Compound  Space group  Case  Theory  Remark  Result  experimental value
MgZnO2  P4/mmm  -  DFT-HSE06  -  calculated smallest direct gap 4.327 eV  MgZnO2 (alloy, P63mc): band gap = 4.5 eV (film)
V2SiN2S2  P-6m2  O substituting for N (3-fold site), under -2.4% of biaxial strain in the (0001) plane (on the ordered crystal's own axes), 1 in 8  r²SCAN0  doubtful  net spin moment of the cell 0.000 μB; largest spin moment on one atom 0.000 μB  -